Calculated properties

Compound & Space group & System & experiment & Method & Remark & Bulk modulus [GPa] \\
\hline
Sc2SbS & R-3m & on the lattice of Sc2BiS & - & HSE06 hybrid DFT & - & 75 \\
Ru$_{8}$Mo & I4/mmm, no. 139 & - & - & GFN1-xTB (tight binding) & - & 186 \\
GaFe$_{7}$ & I4/mmm, no. 139 & - & - & r2SCAN meta-GGA & - & 168 \\
Cu4Ga2N & I41/amd & - & - & PET-MAD-S 1.6 (machine-learned potential) & doubtful: it relaxed to a cell whose proportions differ from the given one's by over 8% & 121 \\
CuNiCoNb & Pmmm, no. 47 & - & - & r2SCAN meta-GGA & - & 213 \\
RuLaSi$_{2}$ & Cmcm, no. 63 & - & - & HSE06 hybrid DFT & - & 121 \\
SnBa$_{3}$O$_{4}$ & Pmm2, no. 25 & - & - & r2SCAN meta-GGA & - & 71 \\
Cu2AgSb & P4/mmm & - & - & PET-OMat-S (machine-learned potential) & - & 94 \\
W$_{5}$Ta & C2/m, no. 12 & - & - & r2SCAN meta-GGA & - & 300 \\
AlCo$_{4}$W & F$\bar{4}$3m, no. 216 & - & - & DFT (PBEsol) & - & 258 \\
Al$_{4}$CoRh$_{2}$ & P4/mmm, no. 123 & - & - & r2SCAN meta-GGA & - & 170 \\
Cr$_{3}$Nb$_{5}$ & P4/mmm, no. 123 & - & - & PET-OMat-S (machine-learned potential) & - & 190 \\
La4SbP2S & P2/m & - & - & r2SCAN meta-GGA & - & 71 \\
Cu$_{2}$CdI$_{4}$ & I$\bar{4}$2m, no. 121 & - & - & HSE06 hybrid DFT & - & 17 \\
V$_{5}$Ta$_{4}$ & I4/mmm, no. 139 & - & - & PET-OMAD-S (machine-learned potential) & - & 171 \\
CdSe & R-3m & on the lattice of CdTe & unstrained CdSe (wurtzite, P63mc): bulk modulus 53 GPa & PET-OMat-S+D3(BJ) (machine-learned potential) & - & 7 \\
Be$_{2}$Cd$_{3}$S$_{3}$Te$_{2}$ & I$\bar{4}$m2, no. 119 & - & - & r2SCAN meta-GGA & - & 60 \\
ordered Sr$_{0.5}$Ca$_{0.5}$Mg$_{2}$Cu$_{2}$ & P$\bar{1}$, no. 2 & - & - & PET-OMat-S (machine-learned potential) & - & 40 \\
Pt$_{3}$RuGeSi$_{3}$ & R3, no. 146 & - & - & MACE-MPA-0 (machine-learned potential) & - & 170 \\
SnSr$_{3}$Se & Pm$\bar{3}$m, no. 221 & - & - & AM05 & - & 29 \\
AlGeSb & P$\bar{3}$m1, no. 164 & - & - & PET-MAD-S 1.6 (machine-learned potential) & - & 54 \\
Co$_{2}$PdAsTe & P2$_{1}$/m, no. 11 & - & - & SevenNet-0 (machine-learned potential) & - & 90 \\
Zr$_{2}$CuSb$_{3}$ & P$\bar{4}$m2, no. 115 & - & - & DFT (PBEsol) & - & 104 \\
YScCSe & P63mc & - & - & PET-OMAD-S (machine-learned potential) & - & 107 \\
SnGa$_{4}$Ca$_{5}$ & P4/mmm, no. 123 & - & - & MACE-MPA-0 (machine-learned potential) & - & 35 \\
SnPtCd & F$\bar{4}$3m, no. 216 & keeping the MgPtSn lattice & - & r2SCAN meta-GGA & - & 132 \\
ZrBi & P213 & - & - & DFT (PBEsol) & - & 102 \\
Sn$_{2}$In$_{6}$Ba & P4/mmm, no. 123 & - & - & PET-OMAD-S (machine-learned potential) & doubtful: it relaxed to a cell whose proportions differ from the given one's by over 8% & 37 \\
CaGa2Sb & P4/mmm & - & - & HSE06 hybrid DFT & - & 43 \\
Fe3PtNi4 & C2/m & - & - & EAM (force field) & - & 169 \\
HgAuY$_{4}$ & P4/mmm, no. 123 & keeping the Y$_{4}$AuZn lattice & - & MACE-MPA-0 (machine-learned potential) & - & 60 \\
Co$_{3}$Mn & P4/mmm, no. 123 & - & - & MEAM (force field) & - & 187 \\